Calculations on AlHf4N4 [I4/m] with DFT (PBEsol) yield a minimum optical phonon frequency ω_min at the Γ point (imaginary modes negative) of 126.7 cm⁻¹.

Calculations on NbS [P-6m2] with MACE-MPA-0 (machine-learned potential) yield an atomic volume of 15.5 Å³ per atom. In experiments on it, the volume is 15.55 Å³/atom (diffraction).

Calculations on S2SeTe2Zn5 [Cm] (+2% biaxial (001) strain at constant perpendicular cell length) with SevenNet-0 (machine-learned potential) yield a minimum optical phonon frequency ω_min at the Γ point (imaginary modes negative) of 41.81 cm⁻¹.

With DFT (PBEsol), we obtain for TaWMo2N4 [Pmm2] a mean density of states in a window of roughly ±0.2 eV centred on E_F of 0.469 states/eV per atom, a Hill shear modulus of 202.7 GPa, a polycrystalline Young's modulus (Hill) of 515.7 GPa, a ν_VRH of 0.272, a longitudinal sound speed in the polycrystalline material of 7.180 km s⁻¹ and a speed of sound (shear waves, polycrystal) of 4.017 km s⁻¹.

Calculations on Hf2MgSn [P4/mmm] with DFT (PBEsol) yield a c13 of 73.66 GPa, a c33 of 142.2 GPa, a c44 of 79.57 GPa, an intraband plasma frequency ω_p (isotropic average) of 4.999 eV, an ab-plane unscreened plasma frequency of 5.291 eV and an intraband plasma frequency ω_p (E ∥ c) of 4.356 eV.

Calculations on AgAuN4Te2 [P-1] (+1.5% strain applied along the [010] axis) with HSE06+D3 yield a computed direct gap E_g,dir of 1.165 eV, a strain energy per atom of 0.171 meV per atom and a σ_uniaxial (tensile > 0) of 0.156 GPa.

With PET-OMat-S (machine-learned potential), we obtain for GaAlBAs3 [P3m1] (at 2.5 GPa) an atomic volume of 19.8 Å³ per atom.

Calculations on MnNbO7Sc2 [Cm] with AM05+U yield a magnetic moment of 0.36 Bohr magnetons per atom.

Calculations on Hg3MgO4 [I4/mmm] with DFT (r2SCAN) yield a heat of formation of -0.87 eV atom⁻¹.

With PET-OMat-S (machine-learned potential), we obtain for cooperite (PtS) (-2.4% isotropic strain within the (110) plane) a strain energy per atom of 8.954 meV per atom and an average in-plane stress (σ_xx + σ_yy)/2 (tensile > 0) of -3.107 GPa.

Calculations on rocksalt CTi (ε = +1.5% along [001], all other strain components zero) with GFN1-xTB (tight binding) (remark: without LO-TO splitting) yield a highest Γ-point phonon frequency of 378 cm⁻¹.

Calculations on AlAs [P42/mnm] (-3.6% uniaxial strain along [110], other dimensions held) with optPBE-vdW yield a computed band gap of 1.30 eV. Experimentally, unstrained AlAs (cubic, F-43m) has a band gap of 2.16 eV (indirect).